Simulation summary

[r²SCAN] VCrP [P-62m]: volume = 11.8 Å³ per atom
[GGA-PBEsol] intermetallic PdCu3Au [Cm, no. 8], at 4 GPa: volume = 12.9 Å³ per atom
[r2SCAN+D3(BJ)] LuAsO4 [P21/c]: volume = 10.7 Å³ per atom [expt.: LuAsO4 (I41/amd): volume = 12.53 Å³/atom (diffraction)]
[HSE] cesium aluminum telluride (CsAlTe2) [C2/c, no. 15]: volume = 42.9 Å³ per atom